Computed values

We ran WC on AsGa₂P (Pmc2₁) (under uniaxial strain of +3.6% in the [010] direction) and found that its theoretical Eg (direct) is 0.455 eV. When GaP0.5As0.5 (alloy, F-43m) is measured, the smallest direct gap is 2.04 eV (polycrystal, 1e+17 carriers per cm³, 300 K, electroreflectance). When O₅TiW (Pmn2₁) (+1.5% equibiaxial strain in (100)) is calculated with GGA-PBE, the theoretical Eg (direct) is 1.887 eV. When AlAs₂B (Cmm2) is calculated with vdW-DF (remark: doubtful: it relaxed to a cell whose proportions differ from the given one's by over 8%), the theoretical Eg (direct) is 0.762 eV. When wurtzite boron phosphide ((0001) biaxial strain, ε∥ = +1%, ε⊥ = 0) is calculated with PBE0, the theoretical Eg (direct) is 4.322 eV. In the lab, BP (F-43m) shows a smallest direct gap of 4.25 eV (film, photo- and electroreflectance). We ran HSE03 on AlO₆ScY₂ (R3) and found that its theoretical Eg (direct) is 6.015 eV. When MgAl2SiO6 (P-6m2) is calculated with HSE, the theoretical Eg (direct) is 2.974 eV. When cubic perovskite rubidium cadmium chloride (using the CsCdCl₃ cell parameters) is calculated with GW (G₀W₀@PBE), the theoretical Eg (direct) is 4.197 eV. We ran r²SCAN on zirconium diselenide (I4₁/amd) and found that its theoretical Eg (direct) is 0.588 eV. In experiments on ZrSe2 (P-3m1), the smallest direct gap is 1.61 eV.